Within PET-OMAD-S (machine-learned potential), rock-salt tantalum monocarbide (+0.8% (001) biaxial strain) is found to have an atomic volume of 11.1 Å³ per atom. When unstrained TaC (Fm-3m) is measured, the volume is 11.04 Å³/atom (diffraction).
Within WC, Li2AgIn (F-43m) is found to have an atomic volume of 17.2 Å³ per atom. When it is measured, the volume is 17.74 Å³/atom (diffraction).